Computed values

Q: What does DFT (LDA) give for As1 La2 O2 Sb1 Zn2 in P4mm?
A: The V/N is 19.1 Å³ per atom.

Q: What does PET-MAD-S 1.6 (machine-learned potential) give for Sn6S3TeSe2 in Cm?
A: The bulk elastic modulus is 28 GPa.

Q: What does DFT (PBEsol) give for monoclinic gallium(III) oxide (remark: without LO-TO splitting)?
A: The highest phonon wavenumber at q = 0 (without LO–TO splitting) is 734 cm⁻¹.
In experiments on it, the highest zone-centre phonon is 766.9 cm⁻¹ (monoclinic beta, single crystal, 293 K, polarized micro-Raman).

Q: What does DFT (PBEsol) give for Ag1 La2 Si1 in Fm-3m?
A: The elastic stiffness coefficient c44 is 27.57 GPa, the Poisson's ratio νH in the Hill approximation is 0.359, the polycrystalline P-wave velocity is 3.675 km/s, the shear sound speed (polycrystalline) is 1.722 km/s and the θD from the mean sound velocity is 196.5 K.

Q: What does DFT (PBEsol) give for Ru2PtGa4 in I4/mmm?
A: The formation energy is -0.38 eV per atom.

Task: estimate the DFT (PBEsol) result for Hf2 Ir1 O8 V1 in Cmm2.
Answer: formation energy -2.52 eV per atom

Q: What does DFT (PBEsol) give for SnSi2Ge4C in Pm?
A: The V/N is 20.0 Å³ per atom.

Task: estimate the WC result for Ca2 Hf1 S4 in I4/mmm (remark: doubtful: the gap is so narrow that the bands may be crossed or inverted).
Answer: computed minimum direct band gap 0.483 eV